| formula | symmetry | system | theory | remark | result | lab value |
|---|---|---|---|---|---|---|
| TaVSe₅ | C2/m | - | PBE | - | Se-site bond distance averaged over the first neighbor shell 2.407 angstrom | - |
| ScAlN2 | C2/m | - | r2SCAN+SOC | - | calculated lowest direct bandgap 1.609 eV | - |
| Pb2AlNbO6 | P4/mmm | +1.5% biaxial strain in the (001) plane, other dimensions held | LDA | doubtful | me* 0.41 m0 | - |
| ordered Na₀.₅Li₀.₅TaO₃ | Pmm2 | - | MACE-MPA-0 (machine-learned potential) | - | formation enthalpy -2.8 eV atom⁻¹ | - |
| VCo₈Ni₃Ga₄ | R3̄m | - | PBE | - | formation enthalpy -0.1 eV atom⁻¹ | - |
| VHfZrNbO₈ | I4̄ | 4.5 GPa | PBEsol | - | volume per atom 10 Å^3/atom | - |
| InAl₂P₂Sb | P3m1 | lattice fixed to that of InAl₂P₂As | PBEsol | - | calculated lowest direct bandgap 0.743 eV | - |
| Mo3Fe3Ge2 | Pmmm | - | rSCAN | doubtful: it includes the strain energy of another functional's geometry | formation enthalpy 0.1 eV atom⁻¹ | - |
| zinc-blende mercury telluride | - | - | r2SCAN | - | volume per atom 36 Å^3/atom | volume = 34.01 Å³/atom (diffraction) |
| InAl₂As₂Sb | Imm2 | - | r2SCAN | - | calculated lowest direct bandgap 0.889 eV | - |
| MgAgZnSn | F-43m | - | LAK | doubtful: it includes the strain energy of another functional's geometry | formation enthalpy 0.2 eV atom⁻¹ | - |
| CoNi₃Ge₂Si₂ | Pm | - | r2SCAN+SOC | - | calculated band gap Eg 0.0 eV | - |
| CrOsHgZn | P4mm | at 8 GPa | PBE | - | DOS near EF (about ±0.2 eV) 0.891 states/eV per atom; mean magnitude of the group velocity on the Fermi surface 2.681 10⁵ m/s; spin polarization around the Fermi energy 51.33 %; max. atomic spin moment ms 2.753 μ_B | - |
| KMgP | P4/nmm | -4.5% biaxial strain in the (110) plane, other dimensions held | PET-OMat-S+D3(BJ) (machine-learned potential) | - | E(ε) − E(0) 30.86 meV/atom; mean in-plane stress (negative in compression) -5.200 GPa | - |
| ordered PbZr₀.₅Ti₀.₅O₃ | P4mm | - | PBE | doubtful | low-frequency dielectric constant 153 | PbZr0.5Ti0.5O3 (tetragonal perovskite, mainly c-axis oriented, slight rhombohedral content, P4mm): static permittivity = 250 (film, along c, 300 K, LCR meter) |
| Cs₂ZnSeSO₆ | R3̄m | +1% equibiaxial strain in (0001) | LDA | - | volume per atom 16 Å^3/atom | - |
| zinc-blende gallium arsenide | F4̄3m | uniaxial strain ∥ [111]: -3% | GW (G0W0@PBE) | - | calculated band gap Eg 0.3 eV | unstrained GaAs (zincblende, F-43m): band gap = 1.42 eV (300 K, spectroscopic ellipsometry) |
| CaPtCdSn | Amm2 | +3% biaxial strain in (010), no Poisson relaxation | PBEsol | - | avg. NN distance rNN 2.844 angstrom; minimum distance from Sn to its nearest neighbors 2.744 angstrom; distance from tin to the furthest atom in its first coordination sphere 3.572 angstrom | - |
| RuFeAl2 | P4/mmm | - | PBE | - | DOS near EF (about ±0.2 eV) 0.928 states/eV per atom; mean magnitude of the group velocity on the Fermi surface 3.466 10⁵ m/s; spin polarization around the Fermi energy -49.78 % | - |
| ordered Bi₂S₁.₅Se₁.₅ | - | 2D sheet | LDA | - | calculated lowest direct bandgap 1.128 eV | - |
| Li₂Ni₃NbO₈ | P6₃mc | -3% equibiaxial strain in (0001) | PBE | - | magnetization M 0.2 μB per atom | - |
| Sn2Hf2S7Se | P3m1 | - | PET-OMat-S+D3(BJ) (machine-learned potential) | without LO-TO splitting | highest optical phonon frequency at Γ 356 cm^-1 | - |
| CoPd | R-3m | +1% uniaxial strain along [0001] | MEAM (force field) | - | E(ε) − E(0) 1.323 meV/atom; uniaxial normal stress (compression negative) 3.220 GPa | - |
| GeHf₂O₆ | C222 | - | PBE | - | formation enthalpy -2.8 eV atom⁻¹ | - |
| YSc₂N₃ | P4/mmm | - | LDA | - | formation enthalpy -2.2 eV atom⁻¹ | - |
| NaTa₃O₈ | Pmmn | - | SCAN | - | calculated band gap Eg 3.6 eV | - |
| Sc₃BN₄ | Pm | 9 GPa | MACE-MPA-0 (machine-learned potential) | - | volume per atom 11 Å^3/atom | - |
| Sn2GeSiO8 | C2 | +1.5% biaxial strain in the (100) plane, other dimensions held | HSE06@PBE | - | calculated lowest direct bandgap 4.465 eV | - |
| Ti₅Nb₂N₇ | C2/m | C2/m ordering, 48% unlike pairs | PET-OMat-S (machine-learned potential) | - | formation enthalpy -1.5 eV atom⁻¹ | - |
| ordered Sn₀.₂₅Si₀.₇₅C | P4̄3m | uniaxial strain ∥ [111]: +0.8% | GFN1-xTB (tight binding) | - | E(ε) − E(0) 0.820 meV/atom; uniaxial normal stress (compression negative) 2.830 GPa | - |
| ordered Ga₀.₅Al₀.₅N | P3m1 | -1.5% equibiaxial strain in (112̄0) | LDA | - | directional harmonic mean hole mass ⟨1/mh*⟩⁻¹ 0.731 m0; E(ε) − E(0) 6.220 meV/atom; mean in-plane stress (negative in compression) -6.234 GPa | - |
| copper gallium sulfide | R3̄m | - | LDA | - | DOS near EF (about ±0.2 eV) 0.368 states/eV per atom; mean magnitude of the group velocity on the Fermi surface 4.266 10⁵ m/s; VRH shear modulus G 50.69 GPa; modulus of elasticity (Hill average) 131.6 GPa; elastic stiffness c11 180.6 GPa; elastic stiffness c12 73.05 GPa | - |